Calculated properties

Formula & Symmetry & Case & Functional & Remark & Result & lab value \\
\hline
HfZrNbN3 & P3m1 & +4.5% uniaxial strain along [0001] & PET-OMAD-S (machine-learned potential) & - & total energy per atom referenced to zero strain 15.40 meV atom⁻¹; longitudinal stress in uniaxial tension (+) or compression (−) 9.190 GPa & - \\
ReHfS$_2$Te$_2$ & Imm2 & - & PET-MAD-S 1.6 (machine-learned potential) & without LO-TO splitting & highest-frequency Γ mode without LO–TO splitting 381 cm^-1 & - \\
NdLaH$_6$ & R-3m & - & DFT (LDA) & - & ΔH$_f$ -0.72 eV/atom & - \\
InNiAg$_2$Au & R3m & - & DFT-r2SCAN & - & ΔH$_f$ 0.10 eV/atom & - \\
In$_4$PBi$_3$ & Amm2 & -0.5% axial strain in the [010] direction & MACE-MPA-0 (machine-learned potential) & - & total energy per atom referenced to zero strain 0.055 meV atom⁻¹; longitudinal stress in uniaxial tension (+) or compression (−) -0.117 GPa & - \\
CuAl & P4/nmm & - & DFT-PBEsol & - & ΔH$_f$ -0.15 eV/atom & CuAl (C2/m): formation enthalpy -9.8 kcal/mol (298 K) \\
NiRuHf$_2$ & Immm & - & DFT-PBE & - & mean density of states in a window of roughly ±0.4 eV centred on E$_F$ 0.770 states/eV per atom & - \\
Si$_2$CGe & R3m & - & DFT-PBE & - & mean density of states in a window of roughly ±0.2 eV centred on E$_F$ 0.217 states/eV per atom & - \\
anatase-type ZrO$_2$ & I4$_1$/amd & - & DFT-PBEsol & without LO-TO splitting & highest-frequency Γ mode without LO–TO splitting 616 cm^-1 & ZrO2 (monoclinic, P21/c): highest zone-centre phonon 753 cm⁻¹ (powder, Raman spectroscopy) \\
marcasite-type FeSe$_2$ & Pnnm & - & DFT-PBEsol & doubtful & cell volume per atom 15.9 Å3/atom & volume 16.51 Å³/atom (148 K, diffraction) \\
InSc$_2$Y$_3$N$_6$ & P3m1 & - & DFT-r2SCAN & - & incompressibility 183 GPa & - \\
fluorite-type Sn$_2$Pt & Fm-3m & - & DFT-PBE & - & incompressibility 92 GPa & - \\
spinel MgGa2O4 & Fd-3m & +4.5% biaxial strain in the (001) plane, other dimensions held & DFT (LDA) & - & total energy per atom referenced to zero strain 45.30 meV atom⁻¹; avg. in-plane stress (+ = tension) 14.91 GPa & - \\
TiZrBa$_2$O$_6$ & P4/mmm & +3% uniaxial deformation along [110], cell otherwise fixed & rigid-ion Morse (force field) & - & total energy per atom referenced to zero strain 10.95 meV atom⁻¹; longitudinal stress in uniaxial tension (+) or compression (−) 8.174 GPa & - \\
CSn$_3$O$_8$ & R3m & - & DFT-PBEsol & - & cell volume per atom 22.6 Å3/atom & - \\
Nb$_5$TaAs$_3$P$_3$ & Cm & strained +2.4% in shear between [010] and [001] & DFT-PBE & - & mean density of states in a window of roughly ±0.4 eV centred on E$_F$ 0.284 states/eV per atom & - \\
InZn$_2$CuSe$_4$ & I-42m & - & DFT-r2SCAN & - & cell volume per atom 23.6 Å3/atom & - \\
AlScIn$_2$N$_4$ & R3m & (0001)-plane biaxial strain: +0.5% & DFT (LDA) & - & calculated smallest direct gap 1.633 eV & - \\
B2NP & Pmm2 & - & PBE+D4 & - & calculated bandgap 0.48 eV & - \\
ScMnLa$_2$O$_6$ & P4/mmm & under 3 GPa pressure & DFT-PBE & - & mean density of states in a window of roughly ±0.2 eV centred on E$_F$ 0.132 states/eV per atom; spin polarization around the Fermi energy -16.24 % & - \\
trigonal Sb2YbZn2 & P-3m1 & - & PET-OMat-S (machine-learned potential) & doubtful: it relaxed to a cell whose proportions differ from the given one's by over 8% & G$_H$ 15.09 GPa; VRH-averaged elastic modulus E 41.58 GPa; elastic constant C$_{11}$ 77.11 GPa; elastic constant C$_{12}$ 61.80 GPa; elastic constant C$_{13}$ 35.44 GPa; elastic constant C$_{33}$ 92.67 GPa & - \\
InGaS2 & - & sheet, -0.5% biaxial strain in its plane & DFT-PBEsol & doubtful & E$_{vac}$ − E$_{CBM}$ 4.44 eV & - \\
In2Ga3Al3N8 & Pm & - & DFT-PBE & doubtful: it includes the strain energy of another functional's geometry & ΔH$_f$ -0.54 eV/atom & - \\
Ba3Zr2S7 & I4/mmm & -2.4% biaxial strain in the (001) plane & r²SCAN+D3(BJ)-ATM & - & calculated smallest direct gap 1.025 eV & unstrained Ba3Zr2S7 (P42/mnm): band gap 1.28 eV (single crystal, 295 K, photoluminescence peak) \\